Bi2Ge3Te6 [#166]; r²SCAN+rVV10; shear modulus of elasticity: 26 GPa; tensile modulus: 63 GPa
Ti3SnN [Cmcm]; DFT (r2SCAN); majority-minus-minority spin polarisation of the current: 0.00 %; lowest plasma frequency ωp along any direction: 1.66 eV; maximum plasma frequency over all directions: 4.13 eV; resistivity–mean free path product: 17.7 10⁻¹⁶ Ω m²; ρλ along the best axis: 8.7 10⁻¹⁶ Ω m²; resistivity × electron MFP, worst axis: 49.3 10⁻¹⁶ Ω m²
ScAlTeO6 [#149], temperature: 300; hybrid DFT (HSE06); largest principal value of the lattice thermal conductivity tensor at room temperature (HSE06, phonon BTE): 15.64 W/(m K); HSE06-BTE average κ_lat at room temperature with no isotope scattering: 14.35 W/(m K); Γ_4ph/Γ_total of heat-carrying modes (300 K, BTE, HSE06): 2.2 %; phonon mean free path at which the normalized cumulative κL reaches 0.5 (BTE with HSE06, T = 300 K): 47.4 nm; κph(300 K) along a from HSE06 Boltzmann transport calculations: 15.64 W/(m K); HSE06-BTE κl ∥ b at room temperature: 15.64 W/(m K)
MoON [#109]; DFT (r2SCAN); magnetization M: 0.00 μB/atom
Ca2OBr2 [#11]; DFT (r2SCAN); mass density: 3.24 g/cm³; ΔE vs. competing phases: 20 meV atom⁻¹; E_coh per atom: 4.59 eV per atom
Co-Ga compound CoGa2 [#225]; DFT (r2SCAN); bandwidth of hyperbolic dispersion: 0.00 eV; C* value in CIELAB colour space: 6; color coordinate L*: 77; CIELAB a*: 4; yellowness (b*): 4; lowest of the three principal plasma energies: 6.23 eV
YCuZnAsP [#156]; DFT (r2SCAN); bulk modulus B0: 93 GPa
β-As2Te3 [R-3m], no spin; rev-vdW-DF2; cell volume per atom: 28.2 Å3/atom [expt.: As2Te3 (C2/m): volume = 28.45 Å³/atom (diffraction)]
delafossite CuAlO2 [R-3m], temperature: 300; DFT (r2SCAN); lattice contribution to the thermal conductivity at room temperature, maximized over direction (Boltzmann equation, r2SCAN functional): 72.42 W/(m K); isotopically pure average lattice thermal conductivity at room temperature (r2SCAN, BTE): 62.44 W/(m K); fractional four-phonon contribution to the inverse lifetime of heat-carrying phonons at room temperature from Boltzmann transport theory at the r2SCAN level: 9.9 %; phonon mean free path at 50% cumulative lattice thermal conductivity at room temperature (BTE, r2SCAN): 81.9 nm; phonon thermal conductivity along the c axis at room temperature from r2SCAN Boltzmann transport calculations: 72.42 W/(m K) [expt.: thermal conductivity = 3.5 W/(m K) (delafossite, 298 K)]
manganese palladium oxide Mn2PdO6 [#60]; r²SCAN+U; mass density: 6.03 g/cm³; ΔE vs. competing phases: 28 meV atom⁻¹
thallium aluminum telluride TlAlTe2 [#140], temperature: 300; Boltzmann equation in r²SCAN; mean relative phonon linewidth at room temperature (r2SCAN): 22.3 %
orthorhombic gadolinium scandate; Meep, on r²SCAN with the gap of HSE06; wire grid polarizer contrast ratio at 193 nm: 5.4 dB; wire-grid polarizer transmittance at 193 nm: 55 %
Ni2O3 [C2/m], temperature: 300; Boltzmann equation in the hybrid HSE06; avg. phonon linewidth/frequency (300 K, BTE, HSE06): 0.92 %; ratio of coherences' conductivity κC to total lattice thermal conductivity at room temperature (Boltzmann equation, HSE06): 0.91 %
Fe5O4S [#194]; hybrid DFT (HSE06); computed smallest direct gap: 1.98 eV
zinc beryllium telluride Zn2BeTe3 [#9]; r²SCAN, on the structure from HSE06; electronic contribution to the dielectric constant (r2SCAN): 7.57
bismuth gallium oxide Bi2GaO6 [#136]; r²SCAN, from the optical spectrum; Drude plasma frequency: 2.62 eV